First-principles data

compound, space group, experimental value, method, result
NbCoSi, F-43m, -, HSE06 hybrid DFT, calculated smallest valence-to-conduction band separation at the same k-point 1.91 eV
Bi2TeSe2, Pnma, "Bi2TeSe2 (alloy, R-3m): band gap 0.25 eV (ARPES at 10-80 K)", HSE06 hybrid DFT, calculated smallest valence-to-conduction band separation at the same k-point 1.41 eV
SiCl3, C2/m, -, HSE06 hybrid DFT, calculated smallest valence-to-conduction band separation at the same k-point 6.23 eV
K2BaSbH, P4/mbm, -, HSEsol, calculated smallest valence-to-conduction band separation at the same k-point 1.17 eV; calculated Eg^SOC 0.87 eV; mass density 3.66 g/cm³; decomposition energy ΔEd (compound minus competing phases) 17 meV atom⁻¹
Ba2XeO6, Fm-3m, -, DFT (PBE), calculated smallest valence-to-conduction band separation at the same k-point 1.92 eV
Li2Mn3Si2O8, P1, -, DFT (PBE), calculated smallest valence-to-conduction band separation at the same k-point 1.91 eV
PaO2I, P-3m1, -, HSE06 hybrid DFT, calculated smallest valence-to-conduction band separation at the same k-point 1.92 eV
Be2As2O7, Pm, -, HSE06 hybrid DFT, calculated smallest valence-to-conduction band separation at the same k-point 3.99 eV
Hg3Ni2Se2F6, P-3m1, -, r2SCAN meta-GGA, calculated smallest valence-to-conduction band separation at the same k-point 2.01 eV
BHS, Cc, -, HSE06 hybrid DFT, calculated smallest valence-to-conduction band separation at the same k-point 4.56 eV
Fe3VO6, Pna2_1, -, r2SCAN+U, calculated smallest valence-to-conduction band separation at the same k-point 0.86 eV
NaMnF3, Pnma, -, r2SCAN+U, calculated smallest valence-to-conduction band separation at the same k-point 3.98 eV